When tetragonal KNaCd2Bi2 (space group P4mm, No. 99) is calculated with PET-MAD-S 1.6 (machine-learned potential), the bulk modulus is 22 GPa.

When scheelite lanthanum niobate ([001] axis strained uniaxially by -1.5%) is calculated with r²SCAN, the volume is 14 Å3/atom. In the lab, unstrained LaNbO4 (C2/c) shows a volume of 13.95 Å³/atom (diffraction).

We ran MS-PBEl on B2 cobalt aluminide (space group Pm-3m, No. 221) (+3% biaxial (111) strain at constant perpendicular cell length) and found that its theoretical band-gap energy is 0.0 eV. Experiment gives unstrained CoAl (Pm-3m) a band gap of 0 eV (metallic, no gap).

We ran MACE-MPA-0 (machine-learned potential) on Li2NaInCl6 (space group R3) and found that its modulus of rigidity (Hill average) is 11.02 GPa, its E_Hill is 28.27 GPa, its elastic constant C11 is 39.03 GPa, its elastic constant C12 is 15.17 GPa, its elastic constant C13 is 11.61 GPa and its elastic constant C33 is 40.56 GPa.

When YAlWO6 (space group P312) is calculated with PET-MAD-S 1.6 (machine-learned potential), the bulk modulus is 166 GPa.

When Zn2CdSe2Te (space group Cmc21) is calculated with r2SCAN-L, the formation energy is -0.7 eV per atom.

We ran rVV10 on trigonal Zr2VSe3Te3 (space group P3m1, No. 156) and found that its crystallographic density Dx is 5.814 g/cm3, its average nearest-neighbor distance ⟨dNN⟩ is 2.755 angstrom, its unit-cell parameter a is 3.820 angstrom, its lattice parameter c is 19.28 angstrom and its average of the 6 shortest interatomic distances from the V site is 2.761 angstrom.

We ran RPA@r2SCAN on trigonal NiAuPb2 (space group P-3m1, No. 164) and found that its formation energy is 0.0 eV per atom.

We ran GGA-PBEsol on tetragonal InAl2 (space group I4/mmm, No. 139) and found that its room-temperature resistivity is 7 uOhm cm.

When monoclinic Ni2Ta4S11O (space group Cm, No. 8) is calculated with GGA-PBEsol, the density of states within about 0.4 eV of the Fermi energy is 0.474 states/eV per atom and the maximum zone-centre vibrational frequency of the computational cell is 655.6 cm^-1.

We ran r²SCAN on cubic Au2TiAl (space group Fm-3m, No. 225) (same cell size and shape as Zr2TiAl) and found that its density of states within about 0.2 eV of the Fermi energy is 0.579 states/eV per atom and its average Fermi velocity is 4.012 10⁵ m/s.

We ran DFT-LDA on monoclinic rhodium(III) bromide (RhBr3) (space group C2/m, No. 12) and found that its theoretical direct band gap is 1.145 eV.

We ran r²SCAN on monoclinic NiCuAg2 (space group C2/m, No. 12) and found that its volume is 14 Å3/atom.

When WPt8 (space group I4/mmm) is calculated with rev-vdW-DF2, the formation energy is -0.2 eV per atom.

When orthorhombic V2Ag (space group Fmmm, No. 69) is calculated with optB88-vdW, the theoretical band-gap energy is 0.0 eV.

We ran r2SCAN+SOC on Hg4BeS4Te (space group Imm2) (remark: doubtful: it includes the strain energy of another functional's geometry) and found that its formation energy is -0.3 eV per atom.

When rhombohedral Ba2BiTaO6 (space group R-3, No. 148) (under 15 GPa) is calculated with GGA-PBEsol (remark: without LO-TO splitting), the ω_max(Γ) is 839 cm^-1.

When tetragonal Ba2Sr2Pd (space group P4/mmm, No. 123) is calculated with r²SCAN, the crystallographic density Dx is 3.787 g/cm3, the average nearest-neighbor distance ⟨dNN⟩ is 3.373 angstrom, the unit-cell parameter a is 6.207 angstrom, the lattice parameter c is 6.332 angstrom and the average of the 6 shortest interatomic distances from the Pd site is 3.124 angstrom.

When monoclinic CsKH2S2 (space group Pm, No. 6) (+2% biaxial (100) strain at constant perpendicular cell length) is calculated with HISS, the theoretical direct band gap is 4.503 eV.

We ran WC on orthorhombic ZrTiSi2O8 (space group Immm, No. 71) (same cell size and shape as ZrTiGe2O8) and found that its theoretical direct band gap is 1.140 eV.

We ran HSE on tetragonal Sr2NiO2F2 (space group I4/mmm, No. 139) and found that its maximum spin magnetic moment on a single atom is 0.002 μ_B.

When tetragonal RhPdZnAl (space group P4mm, No. 99) (same cell size and shape as RhPdZnGa) is calculated with r2SCAN+D3(BJ)-ATM, the ab-plane ρ × λ is 11.88 10⁻¹⁶ Ω m² and the ρλ along the c-axis is 21.62 10⁻¹⁶ Ω m².

We ran r²SCAN on trigonal HfTi2C3 (space group P3m1, No. 156) (remark: without LO-TO splitting) and found that its ω_max(Γ) is 676 cm^-1.

When tetragonal BaSr3Ni4Si4 (space group I4mm, No. 107) (under 4 GPa) is calculated with GGA-PBEsol, the lowest zone-centre optic mode frequency (negative when imaginary) is 87.51 cm^-1.

We ran r²SCAN on monoclinic CdHgZn2Te3Se (space group Cm, No. 8) and found that its formation energy is -0.5 eV per atom.

We ran HSE on hexagonal TiRu3 (space group P6_3/mmc, No. 194) (same cell size and shape as MoRu3) and found that its lowest zone-centre optic mode frequency (negative when imaginary) is -25.99 cm^-1.

We ran r²SCAN on trigonal Mo6N (space group P-31m, No. 162) and found that its formation energy is 0.1 eV per atom.

We ran r²SCAN on BeCd2O3 (space group Imm2) (-2.4% biaxial strain in the (001) plane, other dimensions held) and found that its energy difference ΔE with respect to the unstrained lattice is 12.54 meV per atom and its average in-plane stress (tensile positive) is -7.147 GPa.

We ran PBEsol0 on KIrTe2 (space group P-3m1) and found that its theoretical band-gap energy is 2.2 eV.

When HfNbS2Te2 (space group P3m1) is calculated with optPBE-vdW, the density of states within about 0.2 eV of the Fermi energy is 0.625 states/eV per atom.

We ran HSE on orthorhombic V4NiPd (space group Cmmm, No. 65) and found that its volume is 13 Å3/atom.

When tetragonal Rh4Fe (space group I4/m, No. 87) is calculated with GGA-PBEsol (remark: not the ground state), the shear sound speed (polycrystalline) is 3.437 km s⁻¹ and the Debye temperature ΘD from the average sound velocity is 482.4 K.